DFT results

AlSn2Bi in Pmm2
functional: r2SCAN+rVV10
mean atomic volume: 33.7 Å3/atom

AuSbS2 in P21/m
functional: r2SCAN+rVV10
mean atomic volume: 27.6 Å3/atom

YAl3S6 in P4/ncc
functional: r2SCAN+rVV10
mean atomic volume: 22.3 Å3/atom

Mn4Os2Zn2C in P4/mmm
functional: DFT-r2SCAN
mean atomic volume: 12.8 Å3/atom

ScGeNbO6 in Pnc2
functional: DFT-r2SCAN
mean atomic volume: 10.8 Å3/atom

Mg3SbP in Pba2
functional: HSE06+D3
mean atomic volume: 23.9 Å3/atom

Mo3N4 in P21/c
functional: DFT-r2SCAN
mean atomic volume: 10.8 Å3/atom

spinel manganese orthotitanate in Fd-3m
functional: r2SCAN+U
mean atomic volume: 11.6 Å3/atom
experiment: volume = 11.67 Å³/atom (diffraction)

Mn2Pd in Cmcm
functional: r2SCAN+rVV10
mean atomic volume: 14.6 Å3/atom

LaFeGa6 in P4/mmm
functional: DFT-r2SCAN
mean atomic volume: 18.5 Å3/atom

SrW5Si in I4/mmm
functional: DFT-r2SCAN
mean atomic volume: 19.1 Å3/atom

GeSe3S in P31
functional: r2SCAN+rVV10
mean atomic volume: 28.2 Å3/atom

Ni9Ge in R-3m
functional: DFT-r2SCAN
mean atomic volume: 10.7 Å3/atom

In2VAsSe6 in P21/m
functional: r2SCAN+rVV10
mean atomic volume: 23.6 Å3/atom

AgGeF3 in C2/m
functional: DFT-r2SCAN
mean atomic volume: 16.8 Å3/atom

D019 Fe3Ge in P63/mmc
functional: DFT-r2SCAN
mean atomic volume: 12.3 Å3/atom
experiment: volume = 12.21 Å³/atom (diffraction)

WAsO4 in C2/m
functional: r2SCAN+rVV10
mean atomic volume: 14.2 Å3/atom

Sc4Ni2In3Si in Pmm2
functional: DFT-r2SCAN
mean atomic volume: 18.9 Å3/atom

NbRuS4 in C2/c
functional: r2SCAN+rVV10
mean atomic volume: 18.7 Å3/atom

KAgCuF6 in C2/c
functional: r2SCAN+rVV10
mean atomic volume: 14.1 Å3/atom

Ir4Ge3 in C2/m
functional: DFT-r2SCAN
mean atomic volume: 15.5 Å3/atom

BiGaZrO5 in P21/c
functional: r2SCAN+rVV10
mean atomic volume: 12.7 Å3/atom

RuIrO5 in P21/c
functional: r2SCAN+U+rVV10
mean atomic volume: 10.5 Å3/atom

PtAu2O5 in P21/m
functional: DFT-r2SCAN
mean atomic volume: 15.2 Å3/atom